First-principles data

PbIrNb [F4̄3m] / HISS / G_VRH 71.96 GPa / E_VRH 191.9 GPa / elastic tensor component C11 288.8 GPa / elastic tensor component C12 143.9 GPa / elastic tensor component C44 71.64 GPa / VRH Poisson's ratio 0.334
(101̄0) Ni₅Pd surface [P6̄2m], film 3.8 angstroms in thickness / DFT-r2SCAN / total magnetic moment per atom 0.76 μB per atom
(001) MoTiSi₄ surface [C2/m], film 7.1 angstroms in thickness / DFT-HSE06 / work function Φ 4.34 eV
cubic copper chromite, neutral Cu(Cr), 28 atoms per supercell / DFT-r2SCAN (remark: doubtful) / average DOS within approximately ±0.4 eV of the Fermi level 0.462 states/eV per atom / spin polarisation near the Fermi level 99.18 % / net magnetic moment of the simulation cell (spin only) 15 μB / maximum local spin moment 2.447 μB
Ba3SrAu4Sn4 [C2/m] / PET-MAD-S 1.6 (machine-learned potential) / mean atomic volume 31.0 A^3/atom
Pd₆BaSi₄ [P6̄m2], neutral Si(Pd) (11-fold site), supercell size: 33 atoms, reference: pure elements / r2SCAN+SOC (remark: doubtful: it includes the strain energy of another functional's geometry) / defect formation energy 2.30 eV
W₃TaS₇Te [P1], I(S) (site 3 of 7), 1-in-14 replacement / mBEEF / average DOS within approximately ±0.4 eV of the Fermi level 0.186 states/eV per atom
Cu₂MgSe₂, (112̄0)-oriented film, slab thickness of about 8 Å, surface indexed in the ordered cell / DFT-HSE06 / CBM depth below vacuum 3.63 eV
2H-indium arsenide / DFT (LDA) / mean atomic volume 27.2 A^3/atom [expt.: InAs (F-43m): volume 27.79 Å³/atom (diffraction)]
(100) Al₂Pt₂Ba surface [P4/nmm], film 6.6 angstroms in thickness / HSE03+SOC / computed E_gap 0.00 eV
CdI2-type zirconium ditelluride, Sn(Zr), 1-in-9 replacement / DFT (LDA) (remark: doubtful: it includes the strain energy of another functional's geometry) / substitutional energy 2.94 eV
Pt₇Ta [C2/m], neutral Oᵢ, 32 atoms per supercell / DFT-PBEsol / average DOS within approximately ±0.4 eV of the Fermi level 0.767 states/eV per atom
Pt₂PdSrO₆ [Cmmm], Ni(Pd), 1-in-4 replacement / DFT-r2SCAN / length of lattice vector a 7.321 angstrom / length of lattice vector b 10.34 angstrom / c 3.219 angstrom / mean dopant-site bond length (CN = 4) 1.911 angstrom / atomic volume change ΔΩ/Ω0 -1.018 %
IrRuMnGe [F4̄3m] / DFT-r2SCAN / formation energy from the elements -0.36 eV/atom
IrIn2BiO8 [Cmmm] / vdW-DF (remark: not the ground state; doubtful: the moment doesn't fit the electron count, so bands are partly filled on this k-mesh) / maximum local spin moment 0.851 μB
Hf2NiAsP [P63/mmc], Ag substituting for Ni, 1 in 6 / DFT-r2SCAN / length of lattice vector a 3.809 angstrom / c 13.18 angstrom / mean dopant-site bond length (CN = 3) 2.343 angstrom / atomic volume change ΔΩ/Ω0 1.962 %
GeSi₃C₃Sn [Amm2], As(C) (4-fold site), 1-in-12 replacement / DFT-HSE06 / substitutional energy 1.37 eV
Pb7S2Se2Te3 [C2/m], neutral Li interstitial, 42-atom cell / vdW-DF-cx (remark: doubtful) / net magnetic moment of the simulation cell (spin only) 0.002 μB / maximum local spin moment 0.000 μB
TiK₂As₂ [Ibam], Nb(Ti), 1-in-6 replacement / DFT-r2SCAN / length of lattice vector a 7.265 angstrom / length of lattice vector b 13.39 angstrom / c 6.477 angstrom / mean dopant-site bond length (CN = 4) 2.504 angstrom / atomic volume change ΔΩ/Ω0 0.266 %
Hf₃Te₂ [I4/mmm], Fe(Hf) (13-fold site), 1-in-15 replacement / r2SCAN+rVV10 (remark: doubtful) / average DOS within approximately ±0.4 eV of the Fermi level 0.506 states/eV per atom / net magnetic moment of the simulation cell (spin only) 2.51 μB / maximum local spin moment 3.038 μB
(100) Mg₅Se₄Te surface [I4̄m2], film 8.6 angstroms in thickness / DFT-PBEsol / ionisation energy 5.59 eV
Ga₂NiCo₂IrMn₂ [P4̄m2], Cu(Co) (site 1 of 2), 1-in-8 replacement / DFT-r2SCAN / average DOS within approximately ±0.4 eV of the Fermi level 0.404 states/eV per atom / spin polarisation near the Fermi level 20.36 % / net magnetic moment of the simulation cell (spin only) 38.1 μB / maximum local spin moment 3.516 μB
Ta2PdS6 [C2/m] / vdW-DF-cx / average DOS within approximately ±0.4 eV of the Fermi level 0.131 states/eV per atom
ZrRb₂Br₆ [I4/m], neutral Arᵢ, 36 atoms per supercell / HISS / computed largest eigenvalue gap in the neighborhood of the Fermi level 4.384 eV / computed E_LUMO − E_HOMO 4.384 eV
(110) BiAgSrBa surface [F4̄3m], film 11.5 angstroms in thickness / HSEsol / CBM depth below vacuum 2.73 eV
TiNb2Ru3 [P4/mmm], (110) surface, 4.3 Å film / DFT-r2SCAN / E_surf 2.28 J/m^2
(100) CoMgB surface [P4/nmm], film 10.5 angstroms in thickness / DFT-HSE06 / average DOS within approximately ±0.2 eV of the Fermi level 0.166 states/eV per atom
(100) BiCa₄Te₂Br surface [I4/mmm], film 12.5 angstroms in thickness / HISS+SOC / computed minimum direct band gap 1.809 eV
SiGe [P6₃mc] / DFT-HSE06 / computed largest eigenvalue gap in the neighborhood of the Fermi level 0.833 eV / computed E_LUMO − E_HOMO 0.833 eV [expt.: Si0.5Ge0.5 (alloy, amorphous): optical gap 1.43 eV (film, hydrogenated a-Si,Ge:H, about 50 at.% Ge, magnetron sputtered, Tauc plot)]
Hf3ZrO [P1] / DFT-HSE06 / average DOS within approximately ±0.4 eV of the Fermi level 0.420 states/eV per atom
GaPt₆Ti [P4/mmm] / HSEsol / average DOS within approximately ±0.4 eV of the Fermi level 0.394 states/eV per atom
Pd₃V₂ [Cmcm] / MEAM (force field) / G_VRH 58.97 GPa / E_VRH 162.1 GPa / VRH Poisson's ratio 0.374 / longitudinal wave speed cL in a polycrystal 5.500 km/s / isotropic aggregate VS 2.465 km/s / Debye temperature ΘD from the average sound velocity 340.2 K